First-principles data

compound, space group, functional, theoretical VBM–CBM gap [eV], experiment
KLi2P, Pmmn, HSE06 hybrid DFT, 1.69, -
SrPbS2, R-3m, HSE06 hybrid DFT, 2.46, -
Rb2MgBr2Cl2, No. 139, r2SCAN meta-GGA, 4.80, -
La6Ac2O10NF, No. 6, HSE06 hybrid DFT, 3.80, -
ZnAl2GeP4, No. 121, HSE06 hybrid DFT, 2.05, -
La2CrO6, No. 15, r2SCAN meta-GGA, 2.26, "band gap 2.39 eV (powder, diffuse reflectance absorption edge)"
Ta3CdP2S2, No. 166, r2SCAN meta-GGA, 0.00, -
CoZnB, No. 63, r2SCAN meta-GGA, 0.00, -
BaPt, No. 225, HSE06 hybrid DFT, 0.44, -
Ba4ZnO5, No. 44, HSE06 hybrid DFT, 2.60, -
Cs2Cd3S4, Pnma, r²SCAN+rVV10, 2.44, -
Al7RuSi16O42(O2)3, P1, HSE06 hybrid DFT, 3.10, -
cubic boron nitride, -, GW (G₀W₀@r²SCAN), 6.60, "band gap 6.4 eV (zincblende, 300 K)"
Li2ZnZr2N4, No. 6, HSE06 hybrid DFT, 2.59, -
SbO(SO4)F, No. 14, G0W0 with spin-orbit coupling, 4.83, -
B3S4Br, No. 152, r2SCAN meta-GGA, 3.32, -
TlIn2GaO4(OH)4, No. 4, HSE06+D3, 2.94, -
YScS3, No. 161, evGW0, 3.81, -
Li12Ca6PbSi5S24, P222, HSE06 hybrid DFT, 2.69, -
Ni3Cu3Ge2Si, No. 189, r2SCAN meta-GGA, 0.00, -
Pd2InAl, P63/mmc, r2SCAN meta-GGA, 0.00, -
barium oxide, No. 187, r2SCAN meta-GGA, 2.58, "BaO (phase not stated): band gap 3.98 eV (2 K, direct, at X)"
ZnBeGeSiN4, No. 26, HSE06 hybrid DFT, 4.26, -
Nb2Al2C, P-3m1, r2SCAN meta-GGA, 0.00, -
W14O41(O2), P-1, r2SCAN meta-GGA, 0.66, -
CeZnAsN, No. 129, HSE06 hybrid DFT, 0.77, -
Ag8Hg3Sn4TcTe8Se8, No. 5, HSE06 hybrid DFT, 0.35, -
LiMg5Nb5O17(SO4), No. 9, r²SCANh, 5.20, -
As2SeS2, P21/c, HSE06 hybrid DFT, 1.79, "As2SeS2 (amorphous): optical gap 1.79 eV (298 K, photon energy where absorption coefficient is about 8 cm-1, optical transmission)"
RbMg6(BF4)F12, P-1, HSE06 hybrid DFT, 8.74, -
Na4Mg3CdH12, No. 2, r2SCAN meta-GGA, 2.76, -
SrGe2O5, No. 64, HSE06 hybrid DFT, 4.16, -